First-principles data

Crystal	Symmetry	System	Method	Remark	Result	lab value
CdSiO3	Cm	-	DFT-PBEsol	-	formation energy per atom -1.94 eV atom⁻¹	CdSiO3 (phase not stated): formation enthalpy -1189 kJ/mol (298 K)
InAl2N3 (11-20)	P3m1	9.8 Å thick film	DFT-PBE	-	surface energy per unit area 1.46 J m⁻²	-
GaAl3O6 (11-20)	R-3	9.7 Å thick film	DFT (r2SCAN)	doubtful: it includes the strain energy of another functional's geometry	surface energy per unit area 1.81 J m⁻²	-
CoNi4Al2Si3	Amm2	-	MACE-MPA-0 (machine-learned potential)	-	formation energy per atom -0.49 eV atom⁻¹	-
Na4Fe2ZnCdAs4	I-42m	-	DFT-PBE	not the ground state	net magnetization 0.54 μB/atom	-
Al2PAs	R3m	(11-20) surface, 15.8 Å film	DFT (r2SCAN)	-	CBM depth below vacuum 4.38 eV	-
PbGe	F-43m	(110) surface, 9.1 Å film	DFT-PBE	-	vacuum work function 4.30 eV	-
Mg2ZnSi2 (001)	P2/c	16.7 Å thick film	DFT-PBEsol	-	average nearest-neighbour interatomic distance 2.557 Å; film thickness measured between the outermost atomic centers 15.79 Å; min. internuclear distance 2.393 Å	-
MoGeSi	I4mm	-	r2SCAN+SOC	-	calculated band gap Eg 0.00 eV	-
HfZrO4 (100)	Pmmn	7.1 Å thick film	DFT-PBE	-	CBM depth below vacuum 2.25 eV	-
LuOs2Si2 (100)	I4/mmm	8.2 Å thick film	DFT-PBEsol	-	vacuum work function 4.68 eV	-
L12 AlFe3	Pm-3m	-	DFT-PBE	doubtful: it includes the strain energy of another functional's geometry	formation energy per atom -0.19 eV atom⁻¹	AlFe3 (Fm-3m): formation enthalpy -78 kJ/mol (assessed experimental data)